DFT results

| compound | symmetry | theory | V/N [Å³ per atom] | expt. |
|---|---|---|---|---|
| Sn3SiS8 | C2/m | MACE-MPA-0+D3(BJ) (machine-learned potential) | 21.2 | - |
| α-cristobalite SiO₂ | - | PBEsol | 14.8 | volume = 14.27 Å³/atom (diffraction) |
| PtIrGeSi | Pmn2₁ | PBEsol | 15.1 | - |
| TiZr₂HfSe₈ | P2/m | optB88-vdW | 24.9 | - |
| Y3ThP8 | Pm | PET-OMat-S (machine-learned potential) | 19.7 | - |
| B20 MnSi | P2₁3 | PET-OMat-S (machine-learned potential) | 11.6 | volume = 11.82 Å³/atom (diffraction) |
| ordered Na₂Se₂.₅S₀.₅ | Cm | PET-OMat-S+D3(BJ) (machine-learned potential) | 23.2 | - |
| ordered AlAs₀.₂₅P₀.₇₅ | P4̄3m | PBEsol | 21.1 | - |
| FeSi-type RuSi | - | PBEsol | 12.9 | - |
| AlHf₈Ge₃ | P422 | PBEsol | 19.0 | - |
| Co₃Mn | Pm3̄m | PET-OMat-S (machine-learned potential) | 10.3 | - |
| cubic SrSnO3 | Pm-3m | PBEsol | 13.4 | SrSnO3 (Pnma): volume = 13.13 Å³/atom (diffraction) |
| TiZrBa₂O₆ | Fm3̄m | LDA+U | 13.3 | - |
| GeSiC | Imm2 | MACE-MPA-0 (machine-learned potential) | 14.2 | - |
| TiN | - | PBE | 9.6 | volume = 9.49 Å³/atom (diffraction) |
| CrWSi₄ | Cmmm | PBE | 12.9 | - |